DFT results

Formula	Symmetry	Case	observed	Theory	Remark	Result
ScAuGe	P63mc	at 10 GPa	ScAuGe (P63mc) at ambient pressure: volume = 18.34 Å³/atom (diffraction)	r2SCAN meta-GGA	-	volume 17 Å³ per atom
magnesium scandium boride MgSc3B8	P6/mmm, #191	-	-	DFT (PBEsol)	-	density 3.484 g/cm³; mean distance to the nearest neighbour 2.032 Å; lattice constant a 6.220 Å; lattice constant c 3.495 Å; mean distance from Mg to its 12 nearest neighbours 2.504 Å; mean distance from Sc to its 12 nearest neighbours 2.506 Å
hcp metallic silver	P63/mmc, #194	+3% strain along the [1-100] axis, no transverse cell relaxation	-	CHGNet 0.3.0 (machine-learned potential)	-	lowest optical phonon at the zone centre (negative if imaginary) 52.42 cm⁻¹
alpha-germanium(II) telluride	-	(0001) biaxial strain, ε = +0.75%	unstrained GeTe (Fm-3m): volume = 27.27 Å³/atom (diffraction)	PET-OMat-S (machine-learned potential)	-	volume 29 Å³ per atom
rock-salt scandium monoselenide	Fm-3m, #225	-	-	DFT (PBEsol)	doubtful	resistivity at 300 K 50 μΩ cm
Rh-Ga compound RhGa3	Pm-3m, #221	at the lattice parameters of RhAl3	-	r2SCAN meta-GGA	-	mean distance to the nearest neighbour 2.719 Å; mean distance from the Ga site to its 12 nearest neighbours 2.719 Å
SiGe	Pmma	-1.5% biaxial strain in the (001) plane, other dimensions held	Si0.5Ge0.5 (alloy, amorphous): optical gap = 1.45 eV (film, hydrogenated a-Si,Ge:H, about 50 at.% Ge, glow discharge, Tauc plot)	GW (G0W0 from PBE)	-	theoretical band gap 0.7 eV
cubic cadmium difluoride	-	(001) biaxial strain, ε = +2.4%	unstrained CdF2 (Fm-3m): density = 6.382 g/cm³ (293 K)	r2SCAN meta-GGA	-	density 6.149 g/cm³; mean distance to the nearest neighbour 2.364 Å; shortest distance from F to its first shell of neighbours 2.364 Å; longest distance from F to its first shell of neighbours 2.364 Å; strain normal to the (001) plane -1.790 %
CdBeSSe	P3m1, #156	(0001) biaxial strain, ε = -1.5%	-	PBEsol on HSE06 bands + spin-orbit coupling	-	electron mobility at 300 K (mean over directions) 370.5 cm²/(V s); electron mobility at 300 K (in the strained plane, on average) 293.5 cm²/(V s); electron mobility at 300 K (normal to the strained plane) 524.7 cm²/(V s); hole mobility at 300 K (mean over directions) 71.67 cm²/(V s); hole mobility at 300 K (in the strained plane, on average) 92.28 cm²/(V s); hole mobility at 300 K (normal to the strained plane) 30.45 cm²/(V s)
Ti	Im-3m	-	-	PW91	doubtful: it includes the strain energy of another functional's geometry	energy relative to the hcp structure 108.8 meV/atom
magnesium nickel boride Mg2Ni3B	R-3m, #166	at the lattice parameters of Mg2Ni3P	-	DFT (PBE)	-	density of states within about 0.2 eV of the Fermi level 0.553 states/eV per atom
gallium aluminum phosphide GaAl2P3	P3m1, #156	-	-	DFT (PBEsol)	-	volume 20 Å³ per atom
antifluorite Na2Se	Fm-3m	-	volume = 26.31 Å³/atom (diffraction)	PET-OMAD-S (machine-learned potential)	-	volume 26 Å³ per atom
rock-salt barium monotelluride	Fm-3m, #225	uniaxial [001] strain of +0.75%	unstrained BaTe (Fm-3m): volume = 42.62 Å³/atom (diffraction)	PBE+D3(BJ)	-	volume 43 Å³ per atom
rock-salt PbTe	Fm-3m	-	smallest direct gap = 0.32 eV (rocksalt, 300 K, direct)	DFT (PBEsol)	-	theoretical smallest direct gap 0.649 eV
calcium ruthenium arsenide CaRu2As2	I4/mmm, #139	-	-	TPSS	-	density of states within about 0.2 eV of the Fermi level 0.306 states/eV per atom
ordered In0.5Ga0.5N	R3m, #160	-	-	PET-OMat-S (machine-learned potential)	-	mean lattice thermal conductivity at 300 K 64.76 W/(m K); lattice thermal conductivity across the c axis at 300 K 66.89 W/(m K); lattice thermal conductivity along the c axis at 300 K 60.50 W/(m K); mean lattice thermal conductivity at 300 K with a single isotope of each element 67.75 W/(m K)
MoP	P-6m2	-	-	DFT (PBEsol)	-	resistivity from phonons at 300 K (in the basal plane) 11.49 μΩ cm; resistivity from phonons at 300 K (along c) 8.313 μΩ cm; electron-phonon coupling constant λ 0.266; electrons' mean free path at 300 K 11.22 nm
B19 MoIr	Pmma	-	-	PW91+SOC	-	mean Fermi velocity 5.393 10⁵ m/s
Li4H3Cl	Pm-3m, #221	-	-	DFT (PBE)	-	mean electron effective mass 0.54 electron masses
lanthanum nickel silicide LaNi2Si2	I4/mmm, #139	-	-	DFT (PBEsol)	-	resistivity times mean free path, ρλ (along c) 9.689 10⁻¹⁶ Ω m²
Na4I3F	Pm-3m, #221	-	-	DFT-LDA	-	volume 28 Å³ per atom
B2 RuZr	Pm-3m, #221	-	volume = 17.16 Å³/atom (diffraction)	r2SCAN meta-GGA	-	volume 17 Å³ per atom
rock-salt potassium iodide	-	external pressure of 2 GPa	KI (Fm-3m) at ambient pressure: Young's modulus = 15 GPa (polycrystal, 298 K), C11 = 27.6 GPa (295 K), C12 = 4.5 GPa (295 K); KI (NaCl type, Fm-3m) at ambient pressure: C44 = 3.73 GPa (single crystal, 298 K); KI (cubic, Fm-3m) at ambient pressure: shear modulus = 6.2 GPa	DFT (PBEsol)	-	shear modulus (Hill average) 7.61 GPa; Young's modulus (Hill average) 20.43 GPa; elastic constant C11 53.68 GPa; elastic constant C12 5.43 GPa; elastic constant C44 2.59 GPa
B2NP	P-4m2, #115	-	-	DFT-LDA	-	bulk modulus 242 GPa
aluminium nitride (AlN)	-	+2% biaxial strain parallel to (0001), zero out-of-plane strain	unstrained AlN (2H, P63mc): band gap = 6.2 eV (300 K)	GW (G0W0 from PBEsol)	-	theoretical band gap 5.3 eV
c-boron monoarsenide	-	(001) biaxial strain, ε = -1.5%	unstrained BAs (F-43m): smallest direct gap = 4.12 eV (298 K, ellipsometry)	HSE06 hybrid DFT	-	theoretical smallest direct gap 4.079 eV
tantalum vanadium molybdenum phosphide TaVMoP3	P3m1, #156	-	-	DFT (PBEsol)	-	lowest optical phonon at the zone centre (negative if imaginary) 148.3 cm⁻¹; resistivity from phonons at 300 K (in the basal plane) 20.95 μΩ cm; resistivity from phonons at 300 K (along c) 27.08 μΩ cm; electron-phonon coupling constant λ 0.255; electrons' mean free path at 300 K 8.659 nm
carbon (C)	R-3m, #166	external pressure of 4 GPa	C (Fd-3m) at ambient pressure: volume = 5.67 Å³/atom (313 K, diffraction)	optB88-vdW	-	volume 8 Å³ per atom
rock-salt lanthanum monosulphide	-	(001) biaxial strain, ε = +2%	-	DFT (PBEsol)	-	resistivity times mean free path, ρλ (in the basal plane) 11.75 10⁻¹⁶ Ω m²; resistivity times mean free path, ρλ (along c) 10.62 10⁻¹⁶ Ω m²; energy relative to the unstrained cell 13.66 meV/atom; mean in-plane stress, positive in tension 4.204 GPa
zinc monoselenide (ZnSe)	-	external pressure of 1 GPa	ZnSe (F-43m) at ambient pressure: thermal conductivity = 18 W/(m K) (300 K, CVD material)	PET-OMat-S (machine-learned potential)	-	mean lattice thermal conductivity at 300 K 17.48 W/(m K); mean lattice thermal conductivity at 300 K with a single isotope of each element 18.39 W/(m K)
In4P3Bi	I-42m, #121	-	-	DFT-LDA	-	theoretical band gap 0.0 eV